Sn2HfZrO6 [#123] was studied in revTPSS (remark: doubtful: it includes the strain energy of another functional's geometry), where its heat of formation equals -2.4 eV per atom.
NbVO5 [#8] (-2.4% biaxial strain parallel to (001)) was studied in RPBE, where its electron effective mass m* equals 1.73 mₑ.
Mg3CdS3Se [#38] was studied in DFT (PBE), where its mass density equals 3.030 g/cm3, its average nearest-neighbor distance equals 2.502 Å, its cell length a equals 4.119 Å, its b-axis lattice constant equals 8.260 Å, its c lattice constant equals 11.62 Å and its average Mg-site bond length (4 nearest neighbors) equals 2.503 Å.
Al2MoO6 [P42/mnm] was studied in DFT (PBE) (remark: without LO-TO splitting), where its highest Γ-point phonon frequency equals 829 cm-1.
MnHgSSe [#156] (at 1 gigapascals) was studied in DFT (PBEsol), where its calculated band gap equals 0.0 eV.
Within PBE+D3(BJ), TaSnW2S8 [#25] is found to have a V/N of 19 Å³ per atom.
When CsBe2BO3F2 (R32) is measured, the volume is 13.58 Å³/atom (293 K, diffraction). CsBe2BO3F2 [#155] was studied in SevenNet-l3i5 (machine-learned potential), where its V/N equals 14 Å³ per atom.
Fe3PtNi2 [#12] (+2% biaxial strain parallel to (001)) was studied in PET-OMat-S (machine-learned potential), where its V/N equals 12 Å³ per atom.
Within DFT (PBE), InGa2As3 [#44] (uniaxial [001] strain of +3%) is found to have a distance from indium to the furthest atom in its first coordination sphere of 2.685 Å and a mean ε_trans of -0.891 %.
Within r2SCAN meta-GGA, Ge2BiSbTe5 [P1] (P1 order with 56% unlike pairs) (remark: doubtful) is found to have a hole effective mass m_h* harmonically averaged over directions of 0.191 mₑ.
Within DFT-LDA, fcc Zn (remark: doubtful) is found to have a mean Fermi speed of 14.19 10⁵ m/s.
HfGeSi4N8 [#6] was studied in DFT (PBEsol), where its heat of formation equals -1.0 eV per atom.
Ba2LaRuO6 [#2] (uniaxial [100] strain of +1%) was studied in DFT (PBEsol), where its cell length a equals 6.021 Å, its b-axis lattice constant equals 5.967 Å, its c lattice constant equals 6.048 Å, its mass density equals 6.621 g/cm3, its average nearest-neighbor distance equals 2.144 Å and its minimum first-shell coordination distance d_min of Ru equals 1.954 Å.
Ba2CaTi3O9 [#123] (+1.5% biaxial strain parallel to (001)) was studied in rigid-ion Morse (force field), where its V/N equals 13 Å³ per atom.
Measurements on TaC (fcc, Fm-3m) find a density of 14.5 g/cm³. TaC [F-43m] was studied in DFT-LDA, where its cell length a equals 4.772 Å, its mass density equals 11.79 g/cm3 and its average nearest-neighbor distance equals 2.066 Å.
Within r2SCAN meta-GGA, Pb2FeTaO6 [#225] (uniaxial [111] strain of +2%) (remark: not the ground state) is found to have a V/N of 13 Å³ per atom.